DFT results

LiTi₂O₄ spinel, double counting: following, kelvin: 600
functional: r²SCAN+DMFT at 600 K
DMFT magnetic-ion character of the band-edge states (lesser of the two edge values, 0 if there is no gap or a broad band defines it): 0.00 %

Ga7 Pd4 Y3 in C2/m, (112)-oriented surface
functional: r²SCAN+rVV10
E_surf: 1.33 J m⁻²

Sc5 Te8 in C2/m, face: (2 0 -1)
functional: r²SCAN+rVV10
surface energy of the most stable (201̄) termination: 0.41 J m⁻²

Mg3Si2O5(OH)4 in P31m
functional: r²SCAN+rVV10
bulk elastic modulus: 79 GPa

Ca2 Co12 P7 in P6̄
functional: r2SCAN meta-GGA
volume per atom: 11.8 A^3/atom
experimental value: volume 12.17 Å³/atom (diffraction)

La2 O5 Zr1 in C2/c
functional: HSE06 hybrid DFT
volume per atom: 15.2 A^3/atom

TbGaI in P-3m1, (0001) surface
functional: r²SCAN+D4
work function φ: 4.20 eV

Ga2 Ni1 Se4 in P3̄m1
functional: r2SCAN meta-GGA
bulk elastic modulus: 28 GPa

α-SnO in P4/nmm
functional: the RPA on parting layers (on PBEsol's orbitals, with r²SCAN+rVV10's spacing and relaxation)
exfoliation energy in the random phase approximation: 22.5 meV Å⁻²

Pb4 Sn11 Te16 V1 in Cm, (021)-oriented surface
functional: r²SCAN+rVV10
E_surf: 0.35 J m⁻²

P7 Ru12 Sc2 in P6̄
functional: r2SCAN meta-GGA
ρ: 8.69 g/cm^3
signed distance to the hull of all other phases (positive above): -27 meV atom⁻¹
cohesion energy: 5.89 eV atom⁻¹
Fermi-level density of states: 0.48 per eV per atom

Cs1 Cu2 Se4 V1 in Ama2
functional: r2SCAN meta-GGA
net magnetization: 0.00 μB per atom